DFT results

crystal & symmetry & system & theory & atomic volume [Å³/atom] & measured \\
\hline
wurtzite CuCl & P63mc & +1% uniaxial strain along [1-100] & GFN1-xTB (tight binding) & 21.0 & unstrained CuCl (P63mc): volume = 21.25 Å³/atom (diffraction) \\
zinc-blende ZnS & F-43m & +1% biaxial strain in the (111) plane & Stillinger-Weber (force field) & 19.9 & unstrained ZnS (F-43m): volume = 19.09 Å³/atom (diffraction) \\
SiGe & Cm & under uniaxial strain of +1.2% in the [010] direction & PBEsol & 21.6 & - \\
In$_3$AlN$_4$ & Cm & ε$_{biax}$ = -1.5% in the (001) plane & TPSS & 14.2 & - \\